Q: What does LDA give for AuCu₃In₂ (space group Amm2) (remark: doubtful: it includes the strain energy of another functional's geometry)?
A: The formation energy from the elements is -0.02 eV/atom.

Task: estimate the HSE06 result for V₂Al (space group Cmcm) (ε_biax = +1% in the (010) plane) (remark: without LO-TO splitting).
Answer: highest phonon wavenumber at q = 0 (without LO–TO splitting) 387 cm-1

Task: estimate the PBEsol result for CaYIr2 (space group P4/mmm).
Answer: cell volume per atom 19.2 Å3/atom

Task: estimate the r²SCAN+D3(BJ)-ATM result for Sc₂N (space group I4₁/amd).
Answer: density of states within about 0.2 eV of the Fermi energy 0.926 states/eV per atom

Q: What does vdW-DF2 give for Sn₃Pb₃Si₄Ge₂ (space group Cm)?
A: The density of states within about 0.4 eV of the Fermi energy is 0.089 states/eV per atom.

Q: What does DD-r²SCANH give for Mg₃Zn₂S₅ (space group R-3m)?
A: The theoretical bandgap energy is 2.99 eV.

Task: estimate the DD-RSH-CAM result for Cs₂CdZnF₆ (space group Fm-3m).
Answer: theoretical direct band gap 9.388 eV

Q: What does PBEsol give for BaV2F6 (space group P-31m) (remark: not the ground state)?
A: The elastic stiffness coefficient c44 is 27.27 GPa, the maximum site-projected spin moment is 2.365 μ_B, the Poisson's ratio (Voigt–Reuss–Hill average) is 0.386, the longitudinal sound speed in the polycrystalline material is 4.617 km/s, the shear sound speed (polycrystalline) is 1.988 km/s and the elastic Debye temperature θD is 266.1 K.

Task: estimate the LDA result for Al₂BiSbO₈ (space group Immm).
Answer: electron effective mass m* 0.21 m0

Q: What does HISS give for NbW₃ (space group Immm)?
A: The shear sound speed (polycrystalline) is 2.785 km/s and the elastic Debye temperature θD is 367.2 K.

Q: What does PBEsol give for Ge₃Si (space group Pmma) (ε_biax = -3% in the (010) plane)?
A: The ΔE vs. the undeformed cell is 21.55 meV per atom and the average in-plane normal stress (+ tensile, − compressive) is -5.131 GPa.

Task: estimate the HSE06 result for ScZrPd6 (space group P4/mmm) (remark: doubtful: it includes the strain energy of another functional's geometry).
Answer: formation energy from the elements -1.05 eV/atom

Task: estimate the HSE06 result for Ag₂MgZnAs₂ (space group P-4m2).
Answer: cell volume per atom 20.3 Å3/atom

Task: estimate the PET-MAD-S 1.6 (machine-learned potential) result for Pt2CuAl (space group I4/mmm).
Answer: formation energy from the elements -0.77 eV/atom

Q: What does LDA give for CuGa₃Bi₂Te₂ (space group P-4m2)?
A: The cell volume per atom is 28.2 Å3/atom.

Task: estimate the PBEsol result for Sn₂Mg₂S₃Se (space group Pmm2).
Answer: lowest optical phonon frequency at Γ (imaginary shown as negative) -87.11 cm-1

Q: What does HSE06+BSE give for MgZnSe₂ (space group P-4m2) (at 1 GPa)?
A: The n(589 nm) with excitonic effects is 2.649.

Q: What does PBEsol give for Ru₂RhNi (space group P2/m)?
A: The bulk resistivity at room temperature is 12.6 μΩ-cm.

Task: estimate the vdW-DF-cx result for Mo (space group Im-3m) (+0.8% biaxial strain in the (110) plane).
Answer: density of states within about 0.2 eV of the Fermi energy 0.637 states/eV per atom, mean Fermi speed 7.815 10⁵ m/s, direction-averaged ωp 8.707 eV, orientation-averaged ρλ product 5.956 10⁻¹⁶ Ω m², ΔE vs. the undeformed cell 2.780 meV per atom and average in-plane normal stress (+ tensile, − compressive) 3.677 GPa
Experimentally, Mo (Im-3m) has a product of resistivity and mean free path of 7.7 10⁻¹⁶ Ω m² (film, 295 K, by Fuchs' model, Fuchs-Sondheimer fit of resistivity against thickness). Experimentally, unstrained Mo (Im-3m) has a plasma energy of 7.5 eV.

Q: What does HSE06 give for WPt₃ (space group P4/mmm)?
A: The formation energy from the elements is -0.29 eV/atom.

Task: estimate the PBEsol result for SrMg₂Rh (space group R3m).
Answer: compression modulus 40 GPa

Task: estimate the HISS result for TiNiGe (space group Pnma) (ε_biax = -1.5% in the (001) plane) (remark: doubtful: the cell isn't fully relaxed).
Answer: theoretical bandgap energy 0.00 eV

Q: What does N12 give for L11 PtCu?
A: The in-plane ρ0 × λ (⊥ c) is 6.735 10⁻¹⁶ Ω m² and the product of resistivity and electron mean free path along the c direction is 15.34 10⁻¹⁶ Ω m².

Q: What does HISS+SOC give for HfPtS₂Se₂ (space group C2/m)?
A: The theoretical bandgap energy is 1.26 eV.

Task: estimate the r2SCAN result for gamma-TiCu (space group P4/nmm) (remark: without LO-TO splitting).
Answer: highest phonon wavenumber at q = 0 (without LO–TO splitting) 313 cm-1

Task: estimate the LDA result for antifluorite K₂S.
Answer: formation energy from the elements -1.18 eV/atom
In the lab, it shows a formation enthalpy of -88 kcal/mol (298 K).

Q: What does HSE06 give for Pb₂Zn₂STe₂Se (space group Pm)?
A: The theoretical bandgap energy is 1.24 eV.

Task: estimate the r²SCAN+D3(BJ) result for C₄O₆ (space group P2₁/c).
Answer: cell volume per atom 11.1 Å3/atom

Q: What does HISS give for BeCdSn2SbAs3 (space group Cm) (-2.4% biaxial strain in the (001) plane)?
A: The theoretical bandgap energy is 0.44 eV.

Task: estimate the PBEsol result for Zr₂Pd (space group C2/m) (remark: doubtful: it relaxed to a cell whose proportions differ from the given one's by over 8%).
Answer: formation energy from the elements -0.49 eV/atom

Task: estimate the HSE06 result for CMo₂ (space group P-3m1) (ε_biax = +0.75% in the (10-10) plane) (remark: without LO-TO splitting).
Answer: highest phonon wavenumber at q = 0 (without LO–TO splitting) 632 cm-1

Task: estimate the r2SCAN result for Cs₄SnPb₃Sb₄ (space group P3m1).
Answer: electron effective mass m* 0.20 m0